Computed values

- LuCu4Al8 (I4/mmm): Meep, on r2SCAN 248 nm extinction ratio as a wire-grid polarizer 22.6 dB, transmittance of the wire-grid polariser at a wavelength of 248 nm 53 %
- Sb2SeCl (R-3m): r2SCAN+rVV10 mass density 4.96 g cm⁻³, E_compound − E_competing phases 59 meV atom⁻¹, atomization energy per atom 2.84 eV/atom, density of states at the Fermi level 0.04 per eV per atom
- BaCu2GeS4 (P3121): r2SCAN average volume per atom 21.6 Å^3/atom; vs observed: BaCu2GeS4 (P31): volume 21.65 Å³/atom (diffraction)
- TlPr3O6 (Cmc21): r2SCAN mass density 7.41 g cm⁻³, E_compound − E_competing phases -24 meV atom⁻¹
- Pb2TeSe (R-3m): r2SCAN mass density 8.04 g cm⁻³, E_compound − E_competing phases 9 meV atom⁻¹, atomization energy per atom 3.19 eV/atom
- Na4GaAl2Si3O12I (Cc): HSE06 computed min. direct gap 5.31 eV
- CaNbN2 (R-3m), double counting: following, bands: r2scan, kelvin: 600, wavelength: 633: r2SCAN+DMFT at 600 K with a U on the anions, paramagnetic, from the conductivity under 0.5 eV DMFT plasma frequency from the optical conductivity below 0.5 eV 4.36 eV
- Ta9VO25 (I-4): r2SCAN static ε_r 41.5
- wurtzite-stannite Cu2MgSiS4: DD-RSH-CAM with spin-orbit coupling computed smallest vertical gap relative to the band gap E_g, both from DD-RSH-CAM 0.00 eV
- LiCaN (Pnma): HSE06 computed min. direct gap 2.40 eV
- Al8SiO14 (Pmc21), (110) surface plane: r2SCAN valence band maximum below the vacuum level 6.05 eV
- Tb2Os2Al (Immm): r2SCAN E_compound − E_competing phases 15 meV atom⁻¹